Simulation summary

r²SCAN run on Ba6Ru3O14 (space group P3) finished: magnetic moment per atom = 0.0 Bohr magnetons per atom
r²SCAN run on Na2BaLa2Ti4O13 (space group I4/mmm) finished: V/N = 13 A^3/atom
r²SCAN run on hexagonal VRu3Ir3 (space group P63/m) finished: shear modulus μ = 204 GPa, elastic modulus = 511 GPa
r²SCAN run on Sc6Ni5 (space group Immm), (100) surface, no spin finished: workfunction = 3.5 eV
r²SCAN run on monoclinic KPb5ScO12 (space group C2/m) finished: shear modulus μ = 26 GPa, elastic modulus = 69 GPa
HSE06 run on triclinic SrHf15O31 (space group P1) finished: calculated Eg^SOC = 4.80 eV
r²SCAN run on tetragonal Ni8Al2Si (space group I4/mmm) finished: incompressibility = 198 GPa
HSE06 run on Tl2YSb4O12Cl (space group Cm) finished: calculated smallest direct gap = 1.28 eV
r²SCAN+rVV10 run on AgZnGaTe3 (space group Cm), (100) surface (remark: may be polar) finished: γ_surf = 0.5 J/m^2
r²SCAN run on tetragonal Co4AlN5 (space group I-4) finished: max. atomic moment = 1.46 Bohr magnetons, magnetization = 0.00 T, absolute spin polarisation at the Fermi level = 0.00 %, energy of the lowest non-ferromagnetic order relative to the ferromagnetic state = -64 meV per magnetic atom
revTPSS run on hexagonal Y3Sc2Ge3 (space group P63/mcm) finished: crystal density = 5.29 g/cc, total DOS at the Fermi energy = 0.60 per eV per atom
r²SCAN run on orthorhombic CaSn2Te3 (space group Immm) finished: heat of formation = -0.8 eV/atom
r²SCAN run on hexagonal TaMoC2 (space group P63/mmc) finished: V/N = 11 A^3/atom
HSE06 run on cubic zirconium oxide finished: calculated smallest direct gap = 5.38 eV [experimental value: ZrO2 (monoclinic, P21/c): smallest direct gap 5.3 eV (electron energy loss spectroscopy)]
GGA-PBEsol run on monoclinic Pt4Ge2SiB (space group P21) finished: shear modulus μ = 62 GPa, elastic modulus = 164 GPa
r²SCAN run on KPt3Ga2 (space group P6/mmm) finished: shear modulus μ = 59 GPa, elastic modulus = 153 GPa